Calculated properties

* ε-TiH2 (space group No. 139): LDA (VWN) computed band gap 0.0 eV [expt.: TiH2 (phase not stated): band gap = 0 eV (a metal, no gap)]
* Sb2SeTe2 (space group R3m): PBE+D3(BJ) computed band gap 0.2 eV [expt.: Sb2SeTe2 (alloy, R-3m): band gap = 0.38 eV (4.2 K, infrared transmission)]
* ordered Si0.5Ge0.5O2 (space group No. 4): HSE06@PBE computed band gap 6.5 eV
* wurtzite CuCl(11-20) surface (space group No. 186), 3.7 Å film: PBEsol computed band gap 1.7 eV [expt.: bulk CuCl (F-43m): band gap = 3.42 eV (single crystal, direct)]
* ZnHg2Te3 (space group No. 44): TPSS computed band gap 0.0 eV
* 3R-WS2, nanosheet, 2 layers: HSE06@PBE computed band gap 1.9 eV [expt.: WS2 (R3m): optical gap = 2.0 eV (nanostructure, 1 layer, 295 K, photoluminescence)]
* ordered W0.5Mo0.5N(100) surface (space group No. 25), 12.8 Å film: PBEsol computed band gap 0.0 eV
* spinel Co2ZnS4: HSE06 computed band gap 1.8 eV
* Al5Ag(100) surface (space group No. 12), 7.1 Å film: r2SCAN computed band gap 0.0 eV
* LiCl (space group I4/mmm): PBE0@PBE computed band gap 8.4 eV [expt.: LiCl (NaCl structure, Fm-3m): band gap = 9.4 eV]
* Cd3ZnSe4 (space group P3m1), (11-20) surface, 4.2 Å film: LDA computed band gap 2.3 eV
* Ge4S2SeTe (space group Cm), sheet, 1 layer: HSE06@PBE computed band gap 1.4 eV
* Ga2AsCl(010) surface (space group No. 31), 8.4 Å film: PBEsol (remark: doubtful: the cell's symmetry or starting geometry may have kept it from a lower structure) computed band gap 0.0 eV
* ordered Hf0.5Zr0.5O2(010) surface (space group No. 59), 3.6 Å film: HSE06@PBE computed band gap 5.5 eV
* ordered In0.5Ga0.5Se (space group No. 156), nanosheet, 3 layers: PBE0@PBE computed band gap 2.1 eV
* 6H-PbI2 (space group P3m1), sheet, 2 layers: LDA computed band gap 2.3 eV [expt.: PbI2 (R-3m): band gap = 2.8 eV (film, 2 layers, scanning tunnelling spectroscopy)]
* AlBNP(010) surface (space group No. 8), 6.1 Å film: PBEsol computed band gap 1.2 eV
* CdCl2 (space group No. 115), nanosheet, 2 layers: PBE0@PBE (remark: doubtful: the cell may not be fully relaxed) computed band gap 5.5 eV [expt.: bulk CdCl2 (phase not stated): band gap = 6.7 eV (35 K, approximate, onset of interband transition above exciton peak, reflectance)]
* InTaS2Se2 (space group Pm), sheet, 3 layers: HSE06 computed band gap 0.5 eV
* GeSc2Te4(100) surface (space group No. 119), 5.9 Å film: LDA computed band gap 0.8 eV
* orthorhombic CaCl2(001) surface (space group No. 58), 4.1 Å film: r2SCAN computed band gap 6.3 eV [expt.: bulk CaCl2 (Pnnm): band gap = 10.5 eV (single crystal, XPS and quantum yield)]
* delafossite InCuO2(11-20) surface (space group No. 166), 5.0 Å film: HSE06 computed band gap 1.4 eV
* CuAu-ordered Ga0.5Al0.5N (space group No. 115): optB88-vdW computed band gap 2.7 eV
* beta-Ge3N4(0001) surface, 7.7 Å film: GLLB-SC computed band gap 2.2 eV